HSE06 predicts that pyrochlore calcium pyrotantalate has a computed widest gap near the Fermi level of 3.716 eV and a computed gap between filled and empty levels of 3.716 eV.
PBEsol predicts that Al6P5Sb in C2 has a computed widest gap near the Fermi level of 0.996 eV and a computed gap between filled and empty levels of 0.996 eV.
HSE06 gives an atomically thin sheet of SiTe3Y a computed widest gap near the Fermi level of 1.735 eV and a computed gap between filled and empty levels of 1.735 eV.
HSE06+D3(BJ) predicts that a substitutional Pb impurity at the Bi site (PbBi) in BiIO3Te in P21/c (1/4 substitution) has a computed widest gap near the Fermi level of 2.520 eV, a computed gap between filled and empty levels of 0.000 eV, a net spin moment of the cell of 1 μB and a largest spin moment on one atom of 0.209 μB.
PBEsol0 predicts that a neutral S vacancy in CdHg2S2Se in C2 (24-atom cell) has a computed widest gap near the Fermi level of 2.408 eV and a computed gap between filled and empty levels of 2.408 eV.
DD-r2SCANH predicts that CdSSe2Zn2 in I-4m2 has a computed widest gap near the Fermi level of 2.568 eV and a computed gap between filled and empty levels of 2.568 eV.
DD-PBE0 gives a substitutional Ti impurity at the Ga site (TiGa) in β-gallium selenide (1/16 substitution) (remark: doubtful) a computed widest gap near the Fermi level of 0.476 eV. Measurements on undoped GaSe (P63/mmc) find a band gap of 2.0 eV.
HSE06 predicts that Ge6SSe3Te2 in P1 has a computed widest gap near the Fermi level of 0.805 eV and a computed gap between filled and empty levels of 0.805 eV.
HSE06+D3(BJ) gives ordered Ga0.875Al0.125Se0.75S0.25 in P3m1 a computed widest gap near the Fermi level of 1.861 eV and a computed gap between filled and empty levels of 1.861 eV.
vdW-DF3-opt1 predicts that Ba2CdS3 in Pnma has a computed widest gap near the Fermi level of 2.021 eV and a computed gap between filled and empty levels of 2.021 eV.
evGW@r2SCAN gives beta-lithium orthotantalate a computed widest gap near the Fermi level of 7.585 eV and a computed gap between filled and empty levels of 7.585 eV. In experiments on it, the smallest direct gap is 4.85 eV (diffuse reflectance).
r²SCAN predicts that a neutral Te vacancy (VTe) (site 3 of 4) in a sheet of ReTe2 (rhenium ditelluride) (supercell of 36 atoms) has a computed widest gap near the Fermi level of 0.738 eV and a computed gap between filled and empty levels of 0.738 eV.
r2SCAN+rVV10 gives a substitutional Mo impurity at the P site (MoP) in monazite-type bismuth phosphate in P21/c (1/4 substitution) a computed widest gap near the Fermi level of 1.591 eV and a computed gap between filled and empty levels of 0.844 eV. In experiments on BiPO4 (P21/c), the optical gap is 3.8 eV (from a Tauc plot for an indirect gap, at an unstated temperature, by diffuse reflectance, on a powder).
DD-RSH-CAM predicts that zinc at the boron position in LiBaBO3 in P21/c (12.5% Zn) has a computed widest gap near the Fermi level of 3.956 eV, a computed gap between filled and empty levels of 3.939 eV, a net spin moment of the cell of 1 μB and a largest spin moment on one atom of 0.774 μB.
r2SCAN50 predicts that a neutral Sc vacancy (VSc) (site 2 of 3) in AlN6Sc5 in Cmmm (supercell of 24 atoms) (remark: doubtful: the step to a band edge, which was taken from another method's bands, may not hold here) has a computed widest gap near the Fermi level of 0.597 eV.
SCAN gives a neutral Pb vacancy (VPb) (site 1 of 2) in CaPb4S5 in Immm (supercell of 30 atoms) a computed widest gap near the Fermi level of 1.361 eV and a computed gap between filled and empty levels of 0.000 eV.
PBEsol gives a substitutional Hf impurity at the Sc site (HfSc) (site 1 of 2) in GaInN3Sc in Cm (1/6 substitution) a computed widest gap near the Fermi level of 1.274 eV and a computed gap between filled and empty levels of 0.000 eV.
r2SCAN+D3(BJ) predicts that Si substituting for Se (6-fold site) in Sb2Se2Te in R3m (1 in 14) has a computed widest gap near the Fermi level of 0.450 eV and a computed gap between filled and empty levels of 0.000 eV.
HSE06 predicts that neutral At on the K site (AtK) (site 2 of 2) in ordered K0.8Na0.2At in R-3m (supercell of 30 atoms) has a computed widest gap near the Fermi level of 1.944 eV, a computed gap between filled and empty levels of 1.154 eV, a net spin moment of the cell of 2 μB and a largest spin moment on one atom of 0.957 μB.
HSE03 gives a neutral native Zn interstitial (Zn_i) in ordered Cd0.125Zn0.875S0.75Te0.25 in P3m1 (supercell of 48 atoms) a computed widest gap near the Fermi level of 0.828 eV and a computed gap between filled and empty levels of 0.828 eV.
r2SCAN+D4 predicts that a neutral native P interstitial (P_i) in AlIn5P6 in C2 (supercell of 36 atoms) has a computed widest gap near the Fermi level of 0.477 eV and a computed gap between filled and empty levels of 0.477 eV.
GW (G0W0 from HSE06) gives AlMnPS6Y3 in P1 (two dopants in close proximity) (remark: not the ground state) a computed widest gap near the Fermi level of 0.796 eV and a computed gap between filled and empty levels of 0.796 eV.
HSE06 predicts that Ir substituting for V in Ni3V2O8 in Cmce (1 in 4) has a computed widest gap near the Fermi level of 2.214 eV, a computed gap between filled and empty levels of 2.214 eV, a net spin moment of the cell of 12 μB and a largest spin moment on one atom of 1.734 μB. As measured, undoped Ni3V2O8 (Kagome staircase, commensurate antiferromagnetic state, Cmce) has a band gap of 2.35 eV (single crystal, 1.6 K, optical absorption).
HSE06 gives rhombohedral barium titanate in R3m a computed widest gap near the Fermi level of 4.111 eV and a computed gap between filled and empty levels of 4.111 eV. Measurements on BaTiO3 (tetragonal, P4mm) find a band gap of 3.2 eV.